Within GFN1-xTB (tight binding), In2PAs (space group P-4m2) (-1% biaxial strain in the (110) plane) is found to have an atomic volume of 27.1 Å³/atom. Within PBE, Fe<sub>4</sub>Co<sub>3</sub>Pd (space group P4/mmm) is found to have an atomic volume of 12.1 Å³/atom. Within PET-MAD-S 1.6+D3(BJ) (machine-learned potential), Bi<sub>2</sub>Sb<sub>4</sub>Se<sub>2</sub>Te<sub>7</sub> (space group Cm) (-3% biaxial strain in the (100) plane) is found to have an atomic volume of 30.8 Å³/atom. Within PBE, LuY<sub>2</sub>O<sub>4</sub>Cl (space group P4/mmm) (at 3 GPa) is found to have an atomic volume of 15.9 Å³/atom. SnSi2GeO8 (space group C2) (+3.6% uniaxial strain along [010]) was studied in r²SCAN, where its atomic volume equals 15.5 Å³/atom. AlBP2 (space group R3m) was studied in PBEsol+D3(BJ), where its atomic volume equals 15.5 Å³/atom. Within r²SCAN, TaNbN (space group P4/nmm) is found to have an atomic volume of 13.2 Å³/atom. CrTeO₆ (space group #99) was studied in PET-OMAD-S (machine-learned potential), where its atomic volume equals 13.6 Å³/atom. Within LDA, PbHgS<sub>2</sub> (space group P3m1) is found to have an atomic volume of 28.5 Å³/atom. ordered Cd<sub>0.2</sub>Hg<sub>0.8</sub>S (space group I-4m2) (+3% uniaxial strain along [110]) was studied in PET-OMat-S (machine-learned potential), where its atomic volume equals 26.9 Å³/atom. In4PAs2Sb (space group Pmm2) was studied in PET-OMAD-S (machine-learned potential), where its atomic volume equals 28.9 Å³/atom. RuPt (space group P4/mmm) was studied in RPBE, where its atomic volume equals 14.9 Å³/atom. Within PBEsol, Hf<sub>2</sub>SnO<sub>6</sub> (space group Immm) is found to have an atomic volume of 10.8 Å³/atom. Within PBEsol, CeCdCuO4 (space group I4mm) (+1% uniaxial strain along [110]) is found to have an atomic volume of 12.4 Å³/atom. Ba<sub>3</sub>HfTi<sub>2</sub>O<sub>9</sub> (space group Pmm2) (+1.6% uniaxial strain along [010]) was studied in PBE, where its atomic volume equals 13.9 Å³/atom. Within PBEsol, SiO<sub>2</sub> (silicon(IV) oxide) (space group C2) is found to have an atomic volume of 14.5 Å³/atom. In experiments on SiO2 (P3221), the volume is 12.56 Å³/atom (298 K, diffraction). ordered Sn<sub>0.1</sub>Si<sub>0.4</sub>Ge<sub>0.5</sub> (space group I-4) (-0.8% uniaxial strain along [001]) was studied in PET-OMat-S (machine-learned potential), where its atomic volume equals 23.2 Å³/atom. Within PBE, ordered Cd<sub>0.5</sub>Zn<sub>0.5</sub>O (space group P3m1) (-0.75% biaxial strain in the (0001) plane) is found to have an atomic volume of 14.3 Å³/atom. Within PBEsol, GeSnMgO<sub>3</sub> (space group Pmm2) (at 12 GPa) is found to have an atomic volume of 11.9 Å³/atom. Within vdW-DF2, YMo6S8 (space group R-3) is found to have an atomic volume of 19.9 Å³/atom. hexagonal perovskite rubidium nickel trichloride (-3% biaxial strain in the (0001) plane) was studied in PBEsol, where its atomic volume equals 22.6 Å³/atom. Measurements on unstrained RbNiCl3 (P63/mmc) find a volume of 24.74 Å³/atom (diffraction). Within PBE, Cs3Rb3O2Br2 (space group Fmmm) is found to have an atomic volume of 37.8 Å³/atom. RbAu<sub>4</sub>In<sub>6</sub> (space group P-6m2) was studied in SevenNet-l3i5 (machine-learned potential), where its atomic volume equals 24.8 Å³/atom. Measurements on it find a volume of 23.05 Å³/atom (293 K, diffraction). AgCuCl<sub>2</sub> (space group P3m1) was studied in GFN1-xTB (tight binding), where its atomic volume equals 23.7 Å³/atom. TiMoCo<sub>4</sub> (space group F-43m) was studied in PBE, where its atomic volume equals 12.1 Å³/atom. ordered Zr<sub>0.5</sub>Ti<sub>0.5</sub>Si<sub>2</sub> (space group C2/m) (-0.5% biaxial strain in the (010) plane) was studied in PBEsol, where its atomic volume equals 15.0 Å³/atom. KAs4O6I (space group P6/mmm) was studied in MACE-MPA-0 (machine-learned potential), where its atomic volume equals 20.1 Å³/atom. In the lab, KAs4O6I (P6/mmm) shows a volume of 18.45 Å³/atom (diffraction). Within PET-OMat-S (machine-learned potential), MnZnS2 (space group Cm) is found to have an atomic volume of 21.2 Å³/atom. Within PBEsol, ordered HgSe<sub>0.8</sub>Te<sub>0.2</sub> (space group I-4m2) is found to have an atomic volume of 30.0 Å³/atom. ordered Sn<sub>0.25</sub>Si<sub>0.25</sub>Ge<sub>0.5</sub> (space group P3m1) was studied in PBE, where its atomic volume equals 25.8 Å³/atom. HfOsSi (space group P-62m) (-1.2% uniaxial strain along [11-20]) was studied in PET-OMAD-S (machine-learned potential), where its atomic volume equals 15.3 Å³/atom. Within PBEsol, ordered TiSi<sub>0.5</sub>Ge<sub>0.5</sub> (space group Pmmm) (+0.8% uniaxial strain along [100]) is found to have an atomic volume of 14.9 Å³/atom.